Calculated properties

compound, symmetry, system, method, remark, maximum zone-center phonon frequency (no LO-TO splitting) [1/cm], observed
CaCdZn₃Se₅, Imm2, -, DFT (r2SCAN), without LO-TO splitting, 281, -
GaAl₄P₅, I4̄m2, -, GFN1-xTB (tight binding), without LO-TO splitting, 419, -
Li2CN2, R-3m, -, DFT (PBEsol), without LO-TO splitting, 2113, "Li2CN2 (I4/mmm): highest zone-centre phonon = 2035 cm⁻¹ (powder, diffuse-reflectance FTIR)"
Hf₄GaPb, I422, on the lattice of Hf4AlPb, MACE-MPA-0 (machine-learned potential), without LO-TO splitting, 176, -
RbCaH2F, P4/mmm, -, PET-MAD-S 1.6+D3(BJ) (machine-learned potential), without LO-TO splitting, 1201, -
Li₂HfI₆, R3̄, -, HSE06+D3, without LO-TO splitting, 238, -
HfTiNb₈, Cmmm, -, DFT (r2SCAN), without LO-TO splitting, 217, -
ScPbIO₆, P312, -, HISS, without LO-TO splitting, 762, -
Cu₃Sn, P6₃/mmc, +2% biaxial strain in the (0001) plane, DFT (PBEsol), without LO-TO splitting, 232, -
Ni₅Sn, R32, -, DFT (PBEsol), without LO-TO splitting, 284, -
Si₂S₃, R3̄m, on the lattice of Ge2S3, rVV10, without LO-TO splitting, 399, -
InGa₇Se₆S₂, P3m1, at 1.5 GPa, r2SCAN+D3(BJ), without LO-TO splitting, 336, -
SrGa2S2Se2, Cccm, -, DFT (PBEsol), without LO-TO splitting, 368, -
NbAu₄, I4/m, -1.6% uniaxial strain along [001], DFT (r2SCAN), without LO-TO splitting, 158, -
Sc₃CoPt₂, P4/mmm, -, SevenNet-0 (machine-learned potential), without LO-TO splitting, 171, -
Sc₆Sb₂PS₃, C2/m, on the lattice of Sc6As2PS3, DFT (r2SCAN), without LO-TO splitting, 353, -